We ran HSE06 on the (101) surface of Ti2Ge [I4/mcm] (3.9 Å film) and found that its work function Φ is 3.85 eV. We ran HSE06 on Y4N3(11-20) [R-3m, no. 166] (8.6-Å-thick slab) and found that its work function Φ is 2.86 eV. When Ni2PdCo3(11-20) [P-6m2, no. 187] (3.8-Å-thick slab) is calculated with r2SCAN, the work function Φ is 4.41 eV. When Al2TaTiC4(010) [C2/m, no. 12] (4.6-Å-thick slab) is calculated with LDA, the work function Φ is 4.80 eV. We ran PBEsol on the (001) surface of LiVSi2O6 [C2/c] (9.9 Å film) and found that its work function Φ is 4.90 eV. When perovskite IrSrO3(100) [Pnma, no. 62] (11.2-Å-thick slab) is calculated with LDA (remark: doubtful: the cells may differ in a second way, such as a distortion that only some of them made, so their differences needn't come from the stated change), the work function Φ is 5.25 eV. Measurements on IrSrO3 (orthorhombic perovskite, Pnma) find a work function of 5.3 eV (film, XPS secondary electron cut-off). We ran r2SCAN on Ga2PdSc3(101) [P4/mmm, no. 123] (9.4-Å-thick slab) and found that its work function Φ is 3.62 eV. We ran r2SCAN+D3(BJ)-ATM on the (001) surface of Ti3B3N [Cmcm] (6.0 Å film) and found that its work function Φ is 3.86 eV. When a (100) film of BaAuNiSn2 (about 9 Å thick (on the ordered crystal's own axes), with In for the outermost Sn) is calculated with PBEsol, the work function Φ is 3.53 eV. We ran optB88-vdW on SnAg2La(10-10) [P63/mmc, no. 194] (12.4-Å-thick slab) and found that its work function Φ is 3.50 eV. When CuRhHf4(110) [P4/mmm, no. 123] (9.0-Å-thick slab) is calculated with HSE06, the work function Φ is 3.95 eV. We ran MVS on the (110) surface of YRhGe [Pnma] (9.1 Å film) and found that its work function Φ is 3.54 eV. When a (100) surface slab of AuY2Si2 (roughly 10 angstroms thick, using the ordered phase's crystallographic axes, outermost yttrium atoms replaced by lanthanum) is calculated with PBEsol, the work function Φ is 2.56 eV. We ran HISS on AlAu2(010) [Cmc21, no. 36] (17.7-Å-thick slab) and found that its work function Φ is 4.79 eV. When Ni2Pt6Nb(100) [C2/m, no. 12] (11.0-Å-thick slab) is calculated with PBEsol, the work function Φ is 5.20 eV. We ran LDA on γ-zirconium monohydride(101) [P42/mmc, no. 131] (10.8-Å-thick slab) and found that its work function Φ is 4.36 eV.